{"formula": "Co2PdPt5", "sg": "I4/mmm", "case": "-1.2% uniaxial strain along [001]", "xc": "LDA (VWN)", "magnetization M [μ_B/atom]": 0.69}
{"formula": "Cu2LiPSe4", "sg": "I-42m", "xc": "r2SCAN", "remark": "doubtful", "directionally averaged hole effective mass (harmonic mean) [m_e]": 0.407}
{"formula": "YSbV2O8", "sg": "I-4m2", "xc": "r2SCAN", "lowest zone-centre optic mode frequency (negative when imaginary) [cm^-1]": -108.7, "relative permittivity ε_r (electronic contribution, averaged over directions)": 5.268, "directionally averaged long-wavelength refractive index": 2.295, "n_e − n_o": 0.323}
{"formula": "CuMg2AlS4", "sg": "I-4", "xc": "r2SCAN", "remark": "without LO-TO splitting", "highest-frequency Γ mode without LO–TO splitting [cm^-1]": 438}
{"formula": "Ru2Ca5Sr3N8", "sg": "P1", "xc": "SevenNet-0 (machine-learned potential)", "elastic Debye temperature θ_D [K]": 264.6}
{"formula": "B4NAs3", "sg": "Amm2", "xc": "r2SCAN-L", "mean atomic volume [Å3/atom]": 11.8}
{"formula": "Zn4AsPN6", "sg": "Cm", "xc": "PET-OMAD-S (machine-learned potential)", "mean atomic volume [Å3/atom]": 11.0}
{"formula": "InGa5P5Sb", "sg": "P3m1", "case": "+2.4% biaxial strain in the (0001) plane", "xc": "HSE06", "computed VBM–CBM gap [eV]": 0.35}
{"formula": "Al2Cu2Ag2ZrHf", "sg": "P-4m2", "case": "on the lattice of HfZrPd2Cu2Al2", "xc": "r2SCAN", "phonon-limited basal-plane resistivity at room temperature [μΩ·cm]": 20.84, "e-ph resistivity at room temperature (I ∥ c) [μΩ·cm]": 21.27, "e-ph coupling constant": 0.454, "mean free path of electrons at room temperature [nm]": 6.210}
{"formula": "AlAg6", "sg": "C2/m", "xc": "PBEsol", "E_form [eV per atom]": -0.06}
{"formula": "RhIrBaP2", "sg": "I-4m2", "xc": "PBEsol", "mean atomic volume [Å3/atom]": 19.3}
{"formula": "SnCl2", "sg": "C2/m", "experiment": "SnCl2 (Pnma): band gap = 3.9 eV (300 K, diffuse reflectance)", "xc": "DD-RSH-CAM", "computed E_g^dir [eV]": 3.765}
{"formula": "AlLa2SrO", "sg": "P4/mmm", "xc": "PBEsol", "in-plane ρλ product [10⁻¹⁶ Ω m²]": 20.55, "bulk resistivity × MFP, c direction [10⁻¹⁶ Ω m²]": 26.51, "Poisson's ratio (Voigt–Reuss–Hill average)": 0.239, "speed of sound (longitudinal, polycrystalline) [km s⁻¹]": 4.609, "transverse sound velocity v_t of the polycrystalline aggregate [km s⁻¹]": 2.700, "elastic Debye temperature θ_D [K]": 304.6}
{"formula": "Al4Rh3Ru", "sg": "Pmmm", "xc": "TPSS", "DOS within ~0.2 eV of E_F [states/eV per atom]": 0.174}
{"formula": "ZnPd2V", "sg": "P4/mmm", "case": "on the lattice of VNi2Zn", "xc": "PBEsol", "remark": "without LO-TO splitting", "highest-frequency Γ mode without LO–TO splitting [cm^-1]": 371}
{"formula": "KNa2As", "sg": "Fm-3m", "case": "on the lattice of KNa2Sb", "xc": "HSE06", "computed VBM–CBM gap [eV]": 0.59}